First-principles data

crystal; symmetry; case; experimental value; functional; remark; result
AgRh3NiPt4; Fmm2, orthorhombic; -; -; HSE; -; net spin moment 0.8 Bohr magnetons per atom
Ti5Ru4Al(110) slab; P4/mmm, tetragonal; slab thickness = 6.5 Å; -; r²SCAN; -; WF 4.6 eV
TiCoAl4; Amm2; -; -; EAM (force field); -; "Voigt–Reuss–Hill shear modulus 38.98 GPa; polycrystalline Young's modulus (Hill) 101.3 GPa; ν_H 0.300; polycrystalline longitudinal sound velocity 6.017 km s⁻¹; transverse acoustic velocity v_T in polycrystalline form 3.216 km s⁻¹; Debye temperature from elastic wave velocities 426.5 K"
eulytite (Bi4Si3O12); -; hafnium at the bismuth position, 1/8 substitution; undoped Bi4Si3O12 (I-43d): optical gap 4.35 eV (single crystal, transmission cut-off wavelength); r2SCAN+rVV10; -; "calculated largest spacing between adjacent energy levels near the Fermi level 3.173 eV; calculated energy gap between occupied and unoccupied states 0.000 eV"
PtNi3Si4; P21/m; -; -; GGA-PBEsol; -; formation energy -0.6 eV/atom
Hg2OCl; P-1, triclinic; indium at the mercury position (2-fold site), 1/16 substitution; -; DFT-LDA; doubtful: it includes the strain energy of another functional's geometry; substitution energy E_sub -0.8 eV
Na2Cd2AsP; P-4m2, tetragonal; -; -; HSE; -; atomic volume 23 Å^3/atom
Zn2SiO4(101) slab; I-42m, tetragonal; slab thickness = 8.1 Å; -; BEEF-vdW; -; conduction band minimum below the vacuum level 4.5 eV